GaGeTe (R-3m): calculated and measured properties

Lattice constant a: calculated: PBE+D3(BJ) 4.07 Å; r²SCAN+D3(BJ) 4.051 Å | expt.: 4.048 Å (alpha, trigonal layered, 300 K, powder XRD)
Highest zone-center phonon (calculated without LO-TO splitting): calculated: DFT-r2SCAN 294 cm⁻¹; r²SCAN+D4 297 cm⁻¹; r²SCAN+rVV10 297 cm⁻¹ | expt.: 296 cm⁻¹ (alpha, trigonal layered, 300 K, Raman scattering)
Density: calculated: r²SCAN+rVV10 5.4 g/cm³; optB88-vdW 5.19 g/cm³; HSE06+D3 5.64 g/cm³; DFT-PBEsol 5.4 g/cm³; optB86b-vdW 5.31 g/cm³; rev-vdW-DF2 5.28 g/cm³; r²SCANh 5.24 g/cm³; PBE+D3(BJ) 5.418 g/cm³; DFT-PBE 4.82 g/cm³; r²SCAN+D4 5.37 g/cm³; DFT-r2SCAN 5.21 g/cm³; DFT-HSE06 5.07 g/cm³; vdW-DF-cx 5.42 g/cm³; vdW-DF3-opt2 5.32 g/cm³ | expt.: 5.46 g/cm³ (rhombohedral, calculated from lattice parameters, X-ray); 5.3 g/cm³ (rhombohedral, directly measured, below X-ray density)
Lattice constant c: calculated: r²SCAN+D3(BJ) 35.05 Å; PBE+D3(BJ) 34.6 Å | expt.: 34.65 Å (rhombohedral); 34.734 Å (alpha, trigonal layered, 300 K, powder XRD)